1. MgSO (R3m): HSE06 calculated Eg^dir 0.591 eV
2. SrFe2ZrO6 (P4/mmm): MACE-MPA-0 (machine-learned potential) volume per atom 11.6 Å^3/atom
3. InAlGa2S6 (Cm), -1.5% uniaxial strain along [010]: PBEsol lattice parameter a 15.83 Å, b-axis length 3.623 Å, lattice parameter c 7.060 Å, D_calc 3.966 g/cm3, avg. NN distance rNN 2.313 Å, shortest bond length from Al to its first coordination sphere 2.364 Å
4. Sr2NbSnO6 (P4/mmm): PBEsol ΔHf -2.56 eV per atom
5. Li4AgCl5 (R-3m), +1% uniaxial strain parallel to [11-20]: LDA volume per atom 16.5 Å^3/atom
6. LiPd2Sn (Fm-3m): PBEsol volume per atom 15.3 Å^3/atom; vs measured: volume 15.36 Å³/atom (diffraction)
7. corundum vanadium sesquioxide (R-3c): PET-OMat-S (machine-learned potential) (remark: doubtful: it relaxed to a cell whose proportions differ from the given one's by over 8%) volume per atom 10.7 Å^3/atom; vs measured: volume 9.88 Å³/atom (diffraction)
8. AgIn (Pm), under biaxial strain of -1.6% in the (001) plane: PBEsol (remark: doubtful: the cells may differ in a second way, such as a distortion that only some of them made, so their differences needn't come from the stated change) electronic density of states near the Fermi level (within about 0.2 eV) 0.296 states/eV per atom, strain energy -0.204 meV/atom, average in-plane stress (σxx + σyy)/2 (tensile > 0) -0.212 GPa
9. gallium telluride, ultrathin sheet, uniaxial strain of +3% in the sheet plane, transverse to the shortest primitive vector: PBE+D3(BJ) ionization energy 5.27 eV
10. strontium chromate (I4_1/amd): RPBE (remark: without LO-TO splitting) highest optical phonon frequency at Γ 889 cm^-1; vs measured: SrCrO4 (P21/c): highest zone-centre phonon 970 cm⁻¹ (single crystal, Raman spectroscopy)
11. neighborite (sodium magnesium fluoride), +1.5% uniaxial strain parallel to [100]: SevenNet-l3i5 (machine-learned potential) strain energy 0.845 meV/atom, uniaxial normal stress (compression negative) 1.546 GPa
12. lanthanum aluminate (Imma): r²SCAN conduction-band effective mass 0.62 m_e
13. SrAl4 (I4/mmm), -1.5% uniaxial strain parallel to [001]: PBE average transverse strain 0.440 %
14. CsInVO4 (Imm2): PBE+U ΔHf -2.14 eV per atom
15. CdNiCl4, ultrathin sheet: PBEsol ionization energy 6.77 eV
16. Mg3PSb (P3m1), at 4 gigapascals: PBEsol lattice parameter a 4.267 Å, lattice parameter c 6.665 Å, D_calc 3.566 g/cm3, avg. NN distance rNN 2.645 Å, shortest bond length from Sb to its first coordination sphere 2.708 Å, longest Sb bond length in the first coordination shell 2.976 Å
17. Sr2CoAg (P4/mmm): r²SCAN electronic density of states near the Fermi level (within about 0.2 eV) 0.635 states/eV per atom, average electron speed at the Fermi level 3.469 10⁵ m/s, DOS spin polarization near EF -39.65 %, highest spin magnetic moment among all atomic sites 1.629 μ_B
18. HfSSe (P-3m1): PBE0@PBE calculated band gap 1.55 eV
19. t-tellurium, +2% uniaxial strain parallel to [1-100]: PBE+D3(BJ) (remark: without LO-TO splitting) highest optical phonon frequency at Γ 128 cm^-1; vs measured: unstrained Te (hexagonal (trigonal) tellurium, P3121): highest zone-centre phonon 141.1 cm⁻¹ (Raman)
20. SiSn (P63mc): r²SCAN Debye temperature from elastic wave velocities 337.3 K
21. VMn2 (P-3m1): RPBE (remark: doubtful: it includes the strain energy of another functional's geometry) ΔHf 0.20 eV per atom
22. rhombohedral antimony (R-3m): r²SCAN (remark: doubtful: the k-mesh, or the interpolation on it, may be too coarse) electronic density of states near the Fermi level (within about 0.2 eV) 0.069 states/eV per atom
23. strontium titanate (P4mm): PBEsol (remark: without LO-TO splitting) highest optical phonon frequency at Γ 544 cm^-1; vs measured: SrTiO3 (cubic perovskite, Pm-3m): highest zone-centre phonon 546 cm⁻¹ (earlier experimental reports)
24. Sb4O5S5 (P-1): PBE volume per atom 23.6 Å^3/atom